Simulation summary

Calculations on a Mn-on-vanadium substitution in tetragonal CsV2S2O in P4/mmm (on 1 of 8 sublattice sites) with DFT (r2SCAN) yield a density of electronic states g(E) within roughly 0.4 eV on either side of the Fermi level of 0.260 states/eV per atom, a spin polarization near the Fermi level of -18.35 %, a net spin magnetization integrated over the cell of 1.974 μ_B and a highest spin magnetic moment among all atomic sites of 4.034 μ_B. With DFT (PBEsol), we obtain for a Sc-on-Nb substitution (3-fold site) in trigonal Ba5Nb4O15 in P-3m1 (on 1 of 4 sublattice sites) a net spin magnetization integrated over the cell of 2 μ_B and a highest spin magnetic moment among all atomic sites of 0.584 μ_B. Calculations on a F-on-O substitution (5-fold site) in orthorhombic MgCu2O3 in Pmmn (doped with 16.7% fluorine) with TASK yield a density of electronic states g(E) within roughly 0.4 eV on either side of the Fermi level of 0.443 states/eV per atom. Calculations on monoclinic Cu2CdGeS3Te(010) surface in Cm (film thickness 11.9 Å) with hybrid DFT (HSE06) yield a calculated Eg of 2.0 eV. With hybrid DFT (HSE06), we obtain for triclinic Pd13Si2 in P-1 a density of electronic states g(E) within roughly 0.4 eV on either side of the Fermi level of 0.454 states/eV per atom. Calculations on a Nb-on-Si substitution (site 2 of 5) in 15R-carborundum (on 1 of 20 sublattice sites) with OFR2 yield a net spin magnetization integrated over the cell of 0.907 μ_B and a highest spin magnetic moment among all atomic sites of 0.547 μ_B. Calculations on Ti9MnGe7 in P-31m (far pair) with HSEsol (remark: doubtful: it includes the strain energy of another functional's geometry) yield a pair binding energy (negative = bound) of 0.208 eV. With PET-OMat-S (machine-learned potential), we obtain for tetragonal Mn4Co2SiGe in P-4m2 a volume of 11 Å³ per atom. With DFT (PBEsol), we obtain for orthorhombic YVO3 in Pnma a length of lattice vector a of 5.577 angstrom, a lattice parameter b of 7.524 angstrom and a lattice parameter c of 5.202 angstrom. In experiments on YVO3 (Pnma), a = 5.593 Å (quoted experimental value, on the paper's own axes). Calculations on trigonal In8TeS2Se5 in P3m1 with CAM-B3LYP yield a calculated largest gap near EF of 3.238 eV and a calculated gap between the highest occupied and lowest unoccupied levels of 3.238 eV. Calculations on the (001) surface of LuBiO4 in P2/c (10.8 Å film) with SevenNet-l3i5 (machine-learned potential) (remark: doubtful) yield a specific surface energy of 0.9 J/m². With r²SCAN+SOC, we obtain for the (11-20) surface of LaYSeS in R3m (8.0 Å film) a density of electronic states g(E) within roughly 0.2 eV on either side of the Fermi level of 0.613 states/eV per atom. With r²SCAN+D3(BJ), we obtain for a nanosheet of triclinic YPSe4 in P-1 (2-layer) an ionisation energy of 6.2 eV. Calculations on a Pt-on-In substitution in pyrochlore indium pyrosilicate (on 1 of 8 sublattice sites) with hybrid DFT (HSE06) yield a substitution energy E_sub of 4.2 eV. With hybrid DFT (HSE06), we obtain for a S-on-Se substitution in cubic Ni3Bi2Se2 in I2_13 (on 1 of 8 sublattice sites) a density of electronic states g(E) within roughly 0.4 eV on either side of the Fermi level of 0.224 states/eV per atom. Calculations on a Nb-on-Hf substitution (6-fold site) in tetragonal Hf3Si2 in P4/mbm (doped with 2.78% niobium) with hybrid DFT (HSE06) yield a density of electronic states g(E) within roughly 0.4 eV on either side of the Fermi level of 0.491 states/eV per atom. With vdW-DF2, we obtain for hexagonal TiCoAl(10-10) surface in P6_3/mmc (film thickness 10.8 Å) (remark: doubtful: it includes the strain energy of another functional's geometry) a specific surface energy of 2.1 J/m². Calculations on the (010) surface of BaAg2AlSe4 in I222 (10.7 Å film) with PET-MAD-S 1.6 (machine-learned potential) (remark: doubtful) yield a specific surface energy of 0.4 J/m². Calculations on Zn substituting for Al (site 9 of 9) in PtAgCuAl9 in P4mm (1 in 36) with PET-MAD-S 1.6 (machine-learned potential) yield a substitution energy E_sub of 0.0 eV. Calculations on a neutral H interstitial in monoclinic copper(I) chromite (CuCrO2) in C2/m (vs. pure elements, 32 atoms/cell) with DFT (r2SCAN) (remark: doubtful: it includes the strain energy of another functional's geometry) yield an E_form of 0.9 eV. With OFR2, we obtain for Hf6In2N in P-3m1 (remark: doubtful: it includes the strain energy of another functional's geometry) an E_f of -0.6 eV/atom. With PBEsol+D3(BJ), we obtain for a neutral Ag vacancy in AgGa2S3I in P1 (35-atom cell) a calculated largest gap near EF of 1.322 eV and a calculated gap between the highest occupied and lowest unoccupied levels of 0.000 eV. With HSE12, we obtain for a Fe-on-Ga substitution (6-fold site) in β-gallium sesquioxide in C2/m (on 1 of 16 sublattice sites) a calculated largest gap near EF of 4.780 eV, a calculated gap between the highest occupied and lowest unoccupied levels of 4.780 eV, a net spin magnetization integrated over the cell of 5 μ_B and a highest spin magnetic moment among all atomic sites of 4.214 μ_B. When undoped Ga2O3 (monoclinic, C2/m) is measured, the band gap is 4.9 eV. Calculations on a F-on-O substitution in orthorhombic RbAgO2 in Pmmm (on 1 of 16 sublattice sites) with TASK yield a calculated gap between the highest occupied and lowest unoccupied levels of 0.371 eV. Calculations on a neutral vacancy on the C sublattice in tetragonal Ti2NbCN2 in I4/mmm (vs. pure elements, 30 atoms/cell) with r²SCAN+rVV10 yield an E_form of 0.7 eV. Calculations on a P-on-N substitution (site 5 of 5) in monoclinic Sc3In3Ga2N8 in C2/m (on 1 of 24 sublattice sites) with hybrid DFT (HSE06) yield a calculated largest gap near EF of 1.687 eV and a calculated gap between the highest occupied and lowest unoccupied levels of 1.687 eV. Calculations on an In-on-Al substitution (site 3 of 7) in trigonal ordered Ga0.125Al0.875Sb in P3m1 (on 1 of 21 sublattice sites) with DFT (r2SCAN) yield a substitution energy E_sub of 0.1 eV. Calculations on tetragonal ordered CoGe0.2Si0.8(110) surface in P4/m (film thickness 9.1 Å) with BEEF-vdW (remark: doubtful: it includes the strain energy of another functional's geometry) yield a specific surface energy of 1.5 J/m². Calculations on a vanadium-on-Nb substitution in tetragonal Ti2NbZn in P4/mmm (on 1 of 8 sublattice sites) with hybrid DFT (HSE06) yield a substitution energy E_sub of 0.3 eV. With DFT (PBEsol), we obtain for a film with its surfaces parallel to the (001) planes of ZrTaSi (thickness t ≈ 7 Å (ordered-cell indices), Ti substitution at the outermost Zr sites) a workfunction of 3.9 eV. With r²SCAN+SOC, we obtain for cubic Sc4Rh7Ge6 in Im-3m a density of electronic states g(E) within roughly 0.4 eV on either side of the Fermi level of 0.413 states/eV per atom. Calculations on tetragonal NbAu4 in I4/mmm with DFT (PBEsol) yield a volume of 17 Å³ per atom.